First-principles data

Within DFT-HSE06, Sr2ScRuO6 [R-3] (remark: not the ground state) is found to have a theoretical maximum gap around the Fermi energy of 1.954 eV, a theoretical E_LUMO − E_HOMO of 1.954 eV and a maximum site-projected spin moment of 1.861 μ_B. Experiment gives Sr2ScRuO6 (P21/c) an ordered moment of 1.97 μB (for Ru, 3 K, neutron powder diffraction).
Within DFT-PBEsol, a (100)-oriented Y4CSn2 surface [I4/mmm] (4.7 Å film) is found to have a surface energy of 1.09 J m⁻².